We ran PET-MAD-S 1.6 (machine-learned potential) on VTi3Si8 (Amm2) and found that its ΔH_f is -0.49 eV atom⁻¹. We ran DFT-PBEsol on Cu1 Pt1 (P63/mmc, hexagonal) and found that its ΔH_f is -0.14 eV atom⁻¹. When Nb1 S4 Te4 W3 (Pm, monoclinic) is calculated with DFT-PBEsol (remark: doubtful: it includes the strain energy of another functional's geometry), the ΔH_f is -0.46 eV atom⁻¹. When Re1 S4 V1 (P-6m2, hexagonal) is calculated with rev-vdW-DF2, the ΔH_f is -0.74 eV atom⁻¹. When Mo1 S2 Se2 Ta1 (P-6m2, hexagonal) is calculated with SevenNet-0 (machine-learned potential) (remark: doubtful: it includes the strain energy of another functional's geometry), the ΔH_f is -0.89 eV atom⁻¹. We ran DFT (r2SCAN) on Co3 Cu3 Ni1 Zn1 (P-6m2, hexagonal) (remark: doubtful: it includes the strain energy of another functional's geometry) and found that its ΔH_f is 0.09 eV atom⁻¹. When Au2 Cs1 Rb1 (Fm-3m, cubic) is calculated with DFT-PBEsol, the ΔH_f is -0.06 eV atom⁻¹. We ran r2SCAN+D3(BJ) on Ga3 In1 Te4 (P3m1, trigonal) (remark: doubtful: it includes the strain energy of another functional's geometry) and found that its ΔH_f is -0.41 eV atom⁻¹. When RuPdTi2Ge4 (Pm) is calculated with DFT-PBEsol, the ΔH_f is -0.41 eV atom⁻¹. We ran DFT (r2SCAN) on As1 Nb1 O6 Pb1 (P312, trigonal) and found that its ΔH_f is -1.93 eV atom⁻¹. We ran SevenNet-0 (machine-learned potential) on Hf1 N3 Zr2 (I4/mmm, tetragonal) and found that its ΔH_f is -1.74 eV atom⁻¹. We ran DFT-PBE on HfZrSe4 (C2/m) (remark: doubtful: it includes the strain energy of another functional's geometry) and found that its ΔH_f is -1.39 eV atom⁻¹. When O9 Pb3 Sn2 Zr1 (P4/mmm, tetragonal) is calculated with MACE-MPA-0 (machine-learned potential), the ΔH_f is -1.85 eV atom⁻¹. We ran DFT (r2SCAN) on Al1 As2 N3 (R3, rhombohedral) (remark: doubtful: it includes the strain energy of another functional's geometry) and found that its ΔH_f is 0.26 eV atom⁻¹. We ran DFT (r2SCAN) on copper indium oxide (P4mm, tetragonal) (remark: doubtful: it includes the strain energy of another functional's geometry) and found that its ΔH_f is -0.83 eV atom⁻¹. We ran DFT-PBEsol on Au1 In8 Ni1 (C222, orthorhombic) and found that its ΔH_f is -0.06 eV atom⁻¹. We ran DFT-PBE on Fe3 Na1 Si2 (Imma, orthorhombic) and found that its ΔH_f is -0.08 eV atom⁻¹. When Ba2 Nb1 Sb1 Te6 (P-3m1, trigonal) is calculated with DFT-PBEsol, the ΔH_f is -0.68 eV atom⁻¹. When Ge4Sn (I-4m2) is calculated with PET-MAD-S 1.6 (machine-learned potential), the ΔH_f is 0.03 eV atom⁻¹. When B1 Sc6 Si1 Sn1 (P-6, hexagonal) is calculated with DFT-PBEsol, the ΔH_f is -0.49 eV atom⁻¹. When Cu1 Ti1 (R-3m, rhombohedral) is calculated with SCAN (remark: doubtful: it includes the strain energy of another functional's geometry), the ΔH_f is 0.12 eV atom⁻¹. When Cu1 Ti1 (P4/nmm) is measured, the formation enthalpy is -22.2 kJ/mol (powder, calorimetry). We ran DFT (r2SCAN) on Ge1 Mn1 Pt1 (P63/mmc, hexagonal) (remark: doubtful: it includes the strain energy of another functional's geometry) and found that its ΔH_f is -0.46 eV atom⁻¹. When Co2PdNi (P-6m2) is calculated with MACE-MPA-0 (machine-learned potential), the ΔH_f is 0.10 eV atom⁻¹. When Mo1 S2 Se2 W1 (P-6m2, hexagonal) is calculated with PBE+D3(BJ), the ΔH_f is -0.80 eV atom⁻¹.